Crystal  Symmetry  System  Theory  Remark  Result  experiment
Mg2HfGeO6  R3  +2.4% uniaxial strain along [0001]  HSE06  -  lattice parameter a 5.103 angstrom; unit cell dimension c 14.15 angstrom; ρ_calc 6.179 g/cm³; mean nearest-neighbor separation 1.956 angstrom; shortest O nearest-neighbour distance 1.864 angstrom; longest center-to-vertex distance in the O coordination polyhedron 2.219 angstrom  -
Sn3O4  P21/c  -  r2SCAN+rVV10  -  lattice parameter a 8.145 angstrom; unit-cell parameter b 4.843 angstrom; unit cell dimension c 5.750 angstrom; ρ_calc 6.173 g/cm³; mean nearest-neighbor separation 2.065 angstrom; angle between the a and c axes of the conventional cell 94.88 deg  -
MgCd3Te4  I-42m  +1.5% biaxial strain in the (110) plane  HSE06  -  lattice parameter a 6.542 angstrom; unit cell dimension c 13.27 angstrom; ρ_calc 5.099 g/cm³; mean nearest-neighbor separation 2.827 angstrom; shortest Cd nearest-neighbour distance 2.851 angstrom; longest center-to-vertex distance in the Cd coordination polyhedron 2.866 angstrom  -
Co2CrMnZr2  Cmcm  under biaxial strain of +3% in the (100) plane  PBEsol  doubtful  lattice parameter a 4.909 angstrom; unit-cell parameter b 8.738 angstrom; unit cell dimension c 8.018 angstrom; ρ_calc 7.865 g/cm³; mean nearest-neighbor separation 2.573 angstrom; shortest Cr nearest-neighbour distance 2.448 angstrom  -
Ti4VGe3  I4/mcm  -2.4% uniaxial strain along [110]  r²SCAN  -  lattice parameter a 9.822 angstrom; unit cell dimension c 5.034 angstrom; ρ_calc 6.297 g/cm³; mean nearest-neighbor separation 2.564 angstrom; shortest Ge nearest-neighbour distance 2.511 angstrom; longest center-to-vertex distance in the Ge coordination polyhedron 2.891 angstrom  -
C4Ge2Si3Sn3  Pmm2  -  r²SCAN  -  lattice parameter a 3.190 angstrom; unit-cell parameter b 3.272 angstrom; unit cell dimension c 18.84 angstrom; ρ_calc 5.350 g/cm³; mean nearest-neighbor separation 2.146 angstrom  -
GeMo3Si5  I4mm  under biaxial strain of -1% in the (110) plane  r²SCAN  -  lattice parameter a 3.213 angstrom; unit cell dimension c 23.43 angstrom; ρ_calc 6.881 g/cm³; mean nearest-neighbor separation 2.570 angstrom; shortest Mo nearest-neighbour distance 2.580 angstrom; longest center-to-vertex distance in the Mo coordination polyhedron 2.724 angstrom  -
BHf4P3  Pm-3m  P = 4.5 GPa  r²SCAN  -  lattice parameter a 5.087 angstrom; ρ_calc 10.32 g/cm³; mean nearest-neighbor separation 2.543 angstrom; shortest P nearest-neighbour distance 2.543 angstrom; longest center-to-vertex distance in the P coordination polyhedron 2.543 angstrom; ΔV/V -2.627 %  -
gallium trichloride  P-1  P = 2 GPa  rev-vdW-DF2  -  lattice parameter a 6.162 angstrom; unit-cell parameter b 6.178 angstrom; unit cell dimension c 6.672 angstrom; ρ_calc 3.110 g/cm³; mean nearest-neighbor separation 2.161 angstrom  GaCl3 (triclinic, P-1) at ambient pressure: density 2.47 g/cm³
AgCoNiSb4  C2/m  under biaxial strain of +0.5% in the (010) plane  r²SCAN  -  lattice parameter a 18.80 angstrom; unit-cell parameter b 4.201 angstrom; unit cell dimension c 7.383 angstrom; ρ_calc 8.183 g/cm³; mean nearest-neighbor separation 2.641 angstrom; shortest Co nearest-neighbour distance 2.571 angstrom  -
C6H8N10O10  P-1  under biaxial strain of +1% in the (001) plane  HSE06+D3  -  lattice parameter a 6.776 angstrom; unit-cell parameter b 6.825 angstrom; unit cell dimension c 8.097 angstrom; ρ_calc 1.823 g/cm³; mean nearest-neighbor separation 1.203 angstrom; shortest H nearest-neighbour distance 1.021 angstrom  C6H8N10O10 (P-1): a = 6.713, b = 6.77, c = 8.138 Å (173 K, X-ray diffraction, on the paper's own axes)
C2H6N4Se2  P21/c  +1% biaxial strain in the (001) plane  r2SCAN+D3(BJ)  -  lattice parameter a 6.312 angstrom; unit-cell parameter b 4.763 angstrom; unit cell dimension c 11.85 angstrom; ρ_calc 2.539 g/cm³; mean nearest-neighbor separation 1.184 angstrom; shortest C nearest-neighbour distance 1.313 angstrom  -
Ge6Ta2Ti  C222  +2.4% uniaxial deformation along [001]  r²SCAN  -  lattice parameter a 4.918 angstrom; unit-cell parameter b 8.531 angstrom; unit cell dimension c 6.928 angstrom; ρ_calc 9.661 g/cm³; mean nearest-neighbor separation 2.700 angstrom; shortest Ge nearest-neighbour distance 2.692 angstrom  -
wolframite-type gallium tantalate  P2/c  under biaxial strain of +1% in the (010) plane  HSE06  -  lattice parameter a 4.642 angstrom; unit-cell parameter b 5.522 angstrom; unit cell dimension c 5.013 angstrom; ρ_calc 8.132 g/cm³; mean nearest-neighbor separation 1.935 angstrom; shortest O nearest-neighbour distance 1.902 angstrom  GaTaO4 (P2/c): a = 4.593, b = 5.569, c = 4.965 Å (298 K, synchrotron powder XRD, on the paper's own axes)
B4MoNbReV  Amm2  -  r²SCAN  -  lattice parameter a 12.26 angstrom; unit-cell parameter b 3.152 angstrom; unit cell dimension c 8.403 angstrom; ρ_calc 9.599 g/cm³; mean nearest-neighbor separation 2.053 angstrom; shortest Re nearest-neighbour distance 2.274 angstrom  -
carbon diselenide  Cmce  -  HSE06+D3  -  lattice parameter a 6.983 angstrom; unit-cell parameter b 5.968 angstrom; unit cell dimension c 9.489 angstrom; ρ_calc 2.855 g/cm³; mean nearest-neighbor separation 1.688 angstrom  -
C2Cl4N3P  Cmcm  -  HSE06+D3  -  lattice parameter a 7.290 angstrom; unit-cell parameter b 12.88 angstrom; unit cell dimension c 8.769 angstrom; ρ_calc 1.927 g/cm³; mean nearest-neighbor separation 1.553 angstrom; shortest P nearest-neighbour distance 1.608 angstrom  -
OZr3  P6322  -  r²SCAN  -  lattice parameter a 5.652 angstrom; unit cell dimension c 5.197 angstrom; ρ_calc 6.691 g/cm³; mean nearest-neighbor separation 2.274 angstrom; shortest O nearest-neighbour distance 2.274 angstrom; longest center-to-vertex distance in the O coordination polyhedron 2.274 angstrom  OZr3 (P6322): a = 5.617, c = 5.185 Å (powder, doped, neutron diffraction)
NaO5PZr  C2/c  under biaxial strain of +3.6% in the (001) plane  r²SCAN  -  lattice parameter a 7.185 angstrom; unit-cell parameter b 9.053 angstrom; unit cell dimension c 7.424 angstrom; ρ_calc 3.494 g/cm³; mean nearest-neighbor separation 1.747 angstrom; shortest P nearest-neighbour distance 1.545 angstrom  -
SiSn  P-3m1  +2% uniaxial deformation along [11-20]  HSE06  -  lattice parameter a 4.243 angstrom; unit cell dimension c 13.85 angstrom; ρ_calc 4.461 g/cm³; mean nearest-neighbor separation 2.535 angstrom; shortest Si nearest-neighbour distance 2.343 angstrom; longest center-to-vertex distance in the Si coordination polyhedron 2.618 angstrom  -
HfO6SnSr2  P4/mmm  -  r²SCAN  -  lattice parameter a 4.095 angstrom; unit cell dimension c 8.140 angstrom; ρ_calc 6.916 g/cm³; mean nearest-neighbor separation 2.205 angstrom  -
Lu4Sn3GeO14  R-3m  -  HSE06  -  lattice parameter a 7.205 angstrom; unit cell dimension c 17.70 angstrom; ρ_calc 8.468 g/cm³; mean nearest-neighbor separation 2.041 angstrom  -
AgS2Te  Pmn21  P = 2 GPa  r²SCAN  -  lattice parameter a 3.553 angstrom; unit-cell parameter b 7.435 angstrom; unit cell dimension c 7.089 angstrom; ρ_calc 5.313 g/cm³; mean nearest-neighbor separation 2.363 angstrom; shortest Te nearest-neighbour distance 2.316 angstrom  -
S2Se2SnZr  P3m1  -  r2SCAN+D3(BJ)  -  lattice parameter a 3.735 angstrom; unit cell dimension c 12.08 angstrom; ρ_calc 4.916 g/cm³; mean nearest-neighbor separation 2.616 angstrom; shortest S nearest-neighbour distance 2.564 angstrom; longest center-to-vertex distance in the S coordination polyhedron 2.596 angstrom  -